DFT results

HISS run on Ge4Si (space group C2/m) finished: theoretical Eg (direct) = 1.665 eV; vs observed: Si0.2Ge0.8 (hexagonal (lonsdaleite, 2H) random alloy, P63/mmc): band gap = 0.57 eV (nanostructure, 4 K, photoluminescence)
PBE0 run on ellisite (Tl3AsS3), lattice fixed to that of Tl3SbS3 finished: theoretical Eg (direct) = 2.572 eV
QSGW run on AlN (aluminum nitride) (space group F-43m, #216), +1.5% [111] uniaxial strain, lateral dimensions fixed finished: theoretical Eg (direct) = 6.619 eV; vs observed: AlN (F-43m): smallest direct gap = 5.93 eV (film, spectroscopic ellipsometry)
DFT (PBEsol) run on ordered Sc0.75In0.25N (space group P4/mmm, #123), +1.5% [001] uniaxial strain, lateral dimensions fixed finished: theoretical Eg (direct) = 0.268 eV
DD-r²SCANH run on LiIrS2 (space group P-3m1) finished: theoretical Eg (direct) = 2.097 eV
HSE06 hybrid DFT run on Cd2Zn3SSe4 (space group R3m) finished: theoretical Eg (direct) = 1.863 eV
HSE06 hybrid DFT run on ordered Ge0.125Si0.875 (space group I-42m, #121), +1% biaxial strain parallel to (001) finished: theoretical Eg (direct) = 1.116 eV
HSE06 hybrid DFT run on rock-salt CdS (space group Fm-3m), +1% biaxial strain in the (001) plane finished: theoretical Eg (direct) = 2.466 eV; vs observed: unstrained CdS (greenockite, P63mc): band gap = 2.4 eV